Simulation summary

cubic cesium cadmium chloride by HSE06@PBE => computed direct band gap 3.611 eV [experimental value: CsCdCl3 (P63/mmc): optical gap = 4.75 eV (optical absorption)]
Hg3MgS3Se (R3m) by HSE06 => computed direct band gap 0.506 eV
aluminum niobate (P2/c) by GW (G₀W₀@PBEsol) => computed direct band gap 5.098 eV
Bi2RbS4Tl (C2) by HSE06 => computed direct band gap 1.738 eV
Si7Sn (Amm2), +2.25% uniaxial deformation along [001] by r2SCAN => computed direct band gap 0.588 eV
BaPb3Te4 (Cmmm) by r2SCAN => computed direct band gap 1.395 eV
ruthenium diselenide (Pnnm) by LDA => computed direct band gap 1.068 eV
HgZnSeTe (P3m1) by PBEsol0+SOC (remark: doubtful: the cell isn't fully relaxed) => computed direct band gap 0.475 eV
Al3InP4 (I-42m) by r2SCAN => computed direct band gap 2.038 eV
Mo4S5Se3 (P3m1) by HSE06+D3(BJ) => computed direct band gap 1.111 eV
magnesium telluride (P42/mnm), 1.5 GPa by GW (G₀W₀@r2SCAN) => computed direct band gap 4.197 eV [experimental value: MgTe (F-43m) at ambient pressure: band gap = 3.5 eV (quoted in the Experimental column of Table 1)]
SiSn (Pmma) by HSE06 => computed direct band gap 0.199 eV